DFT results

Ba2Sb2O5 (P21/c) / MS2 / calculated bandgap 1.91 eV
CaCdZnS3 (#156), (0001) in-plane biaxial strain of +2% / DFT-r2SCAN / calculated bandgap 1.88 eV
LuNiP (F-43m) / PBE0 / calculated bandgap 1.59 eV
NiCoPtAl3 (P4mm), on the lattice of RhCoPtAl3 / vdW-DF2 / calculated bandgap 0.00 eV
tetragonal PbTiO3 (P4mm) / GW (G0W0@PBE) / calculated bandgap 3.48 eV
Y3PbC (#221) / SCAN / calculated bandgap 0.00 eV
GaAlAs2 (P3m1) / HSE06@PBE / calculated bandgap 1.59 eV
Mg3PAs (#67) / DFT-HSE06 / calculated bandgap 1.14 eV
CdCl2 (#166), (0001) in-plane biaxial strain of +1.5% / TASK / calculated bandgap 5.29 eV [measured: unstrained CdCl2 (R-3m): band gap = 6.4 eV (single crystal, near-normal-incidence reflectance)]
BaCu2S2 (#139) / DFT-PBEsol / calculated bandgap 0.36 eV [measured: BaCu2S2 (α, Pnma): band gap = 2.3 eV]
Zn2CdGa2GeO8 (#8), ε_[010] = -1%, uniaxial / HSE06@PBE / calculated bandgap 2.22 eV
ordered PbS0.5Se0.5, nanosheet, biaxial in-plane strain ε = +1% / DFT-HSE06 / calculated bandgap 1.88 eV
Al2GaP2As (#156), (10-10) in-plane biaxial strain of -1.5% / GW (G0W0@PBE) / calculated bandgap 1.52 eV
Zr3Ti4N7 (#12), ε_[001] = -1.6%, uniaxial / DFT-PBEsol / calculated bandgap 0.00 eV
CoCuAl2 (R3m) / DFT-r2SCAN / calculated bandgap 0.00 eV
K2GaBO4 (#216), P = 5 GPa / HSE06@PBE / calculated bandgap 5.48 eV